First-principles data

Crystal & Symmetry & lab value & Theory & Remark & Result \\
\hline
Pb3BiV3O12 & Cc & - & HSEsol & - & lattice constant a 10.712 Å; b 15.144 Å; lattice parameter c 9.270 Å; lattice parameter β 125.30 ° \\
potassium chromate & Pnma & formation enthalpy -1403.7 kJ/mol, or -2.0783 eV/atom (298 K) & BLYP & it relaxed far from the starting structure & heat of formation -2.2 eV per atom \\
α-bismuth ferrite & - & bulk modulus 100 GPa (powder, synchrotron XRD in a diamond anvil cell at room temperature) & rVV10 & - & B$_{0}$ 109 GPa \\
scandium chloride & R-3 & a = 6.384, c = 17.78 Å (BiI3 type) & DFT-r2SCAN & - & lattice constant a 6.414 Å; lattice parameter c 18.350 Å \\